formula & symmetry & case & method & computed bandgap energy [eV] & measured \\
\hline
BiOCl & P4/nmm & - & GW (G0W0@PBE) & 3.6 & band gap = 3.44 eV (tetragonal, powder, UV-vis diffuse reflectance) \\
NbNI & - & sheet, two layers, turned 180°, I over I & rev-vdW-DF2 & 0.0 & - \\
Al₂LaYO₆ & R3̄ & 2/2 superlattice & HSE06@PBE & 6.9 & - \\
B₂CTe & - & 2D slab, bilayer, parallel stacking, B over Te & DFT (LDA) & 0.0 & - \\
Mg₆SSe₅ & Cm & - & HSE06@PBE & 3.7 & - \\
TiReS₂Se₂ & P3m1 & - & rev-vdW-DF2 & 0.0 & - \\
chalcopyrite AgAlS₂ & - & - & B3PW91 & 3.3 & band gap = 3.13 eV (single crystal, room-temperature gap) \\
half-Heusler MgCuSb & - & - & DFT-PBEsol & 0.0 & - \\
Mo & Im3̄m & - & WC & 0.0 & band gap = 0 eV (a metal, no gap) \\
WMoCo₃Ni₃ & P3m1 & 2/2 superlattice & RPBE & 0.0 & - \\
TaNbN2 & Pmma & - & LAK & 0.0 & - \\
3R-ScAgO₂ & - & - & DFT-PBE & 2.2 & optical gap = 3.8 eV (powder, diffuse reflectance) \\
LiAgTa₂O₆ & R3̄ & 2/2 superlattice & DFT-PBEsol & 1.9 & - \\
WSeTe & - & 2D slab & DFT-HSE06 & 1.9 & - \\
HfSiO₄ & Cmmm & - & DFT-PBE & 1.8 & HfSiO4 (amorphous): band gap = 6.0 eV \\
Sc₂Nb₂AuAg & Cm & - & DFT-PBEsol & 0.0 & - \\
Bi₂SeTe₂ & - & 2D slab, bilayer, parallel stacking, Te over Se & DFT (LDA) & 0.5 & - \\
ZrS₂ & - & 2D slab, bilayer, parallel stacking, S over S & LDA (VWN) & 0.9 & - \\
In2AlGaP2As2 & P1 & 2 + 2 superlattice & HSE03 & 1.0 & - \\
cubic Laves phase HfFe₂ & - & - & DFT-PBE & 0.0 & - \\
wurtzite CdS & - & - & DFT-r2SCAN & 1.6 & band gap = 2.53 eV (wurtzite, 300 K) \\
WMoS2Te2 & P3m1 & - & GW (G0W0@PBE) & 0.9 & - \\
Sn2ZrRuO6 & R3m & - & DFT-r2SCAN & 0.0 & - \\
ordered Al₀.₅Ga₀.₅PO₄ & C2 & 1/1 superlattice & DFT-PBE & 5.2 & - \\